Simulation summary

r2SCAN+rVV10 gives Y2La4B2N7 in C2/m, #12 a V/N of 15 Å³ per atom.
r²SCAN predicts that In3Cu in Cmcm, #63 has a V/N of 22 Å³ per atom.
In the lab, SbAsO3 (P21/c) shows a volume of 16.22 Å³/atom (diffraction). HSE06+D3 gives SbAsO3 in Pbca, #61 a V/N of 16 Å³ per atom.
Experiment gives GaLiS2 (Pna21) a volume of 20.01 Å³/atom (diffraction). r2SCAN+rVV10 predicts that GaLiS2 in I-42d, #122 has a V/N of 20 Å³ per atom.
r2SCAN+rVV10 predicts that Zn4SbPI2 in I-4 has a V/N of 28 Å³ per atom.
r2SCAN+rVV10 gives Al5Lu3C6 in P31m, #157 a V/N of 13 Å³ per atom.
r²SCAN predicts that GaHgF4 in P-1, #2 has a V/N of 15 Å³ per atom.
HSE predicts that BeNaP in P4/nmm, #129 has a V/N of 16 Å³ per atom.
r²SCAN predicts that BaB3C3 in P-62m, #189 has a V/N of 14 Å³ per atom.
r²SCAN gives K2HfB2O6 in P-3m1, #164 a V/N of 14 Å³ per atom.
r2SCAN+rVV10 gives LiSbP2Se6 in P21, #4 a V/N of 25 Å³ per atom.
GGA-PBE predicts that PdZr3 in P4/mmm, #123 has a V/N of 21 Å³ per atom.
Experimentally, AgCaSb (Pnma) has a volume of 24.75 Å³/atom (diffraction). r2SCAN+rVV10 predicts that AgCaSb in P63mc, #186 has a V/N of 25 Å³ per atom.
In experiments on AlN (P63mc), the volume is 10.43 Å³/atom (diffraction). r²SCAN predicts that B1 AlN has a V/N of 8 Å³ per atom.
As measured, TaO5P (P21/c) has a volume of 14.08 Å³/atom (diffraction). r²SCAN gives TaO5P in Ama2, #40 a V/N of 12 Å³ per atom.
GGA-PBE predicts that CoThP in I41md, #109 has a V/N of 18 Å³ per atom.
r²SCAN predicts that Ag5MgCa in I-4m2, #119 has a V/N of 20 Å³ per atom.
r2SCAN+rVV10 predicts that TaNi2Te3 in P21/m, #11 has a V/N of 23 Å³ per atom.
HSE gives NaIn(CO3)2 in R-3 a V/N of 11 Å³ per atom.
r²SCAN predicts that CuMoTi5Ge in Pmm2, #25 has a V/N of 15 Å³ per atom.
rev-vdW-DF2 gives Nb2NCl2 in R-3m, #166 a V/N of 17 Å³ per atom.
r²SCAN predicts that Rh4YSr in F-43m, #216 has a V/N of 18 Å³ per atom.
r²SCAN predicts that AlBe2Cu in Fm-3m, #225 has a V/N of 11 Å³ per atom.
r²SCAN predicts that CaRb2SiO4 in I-4, #82 has a V/N of 18 Å³ per atom.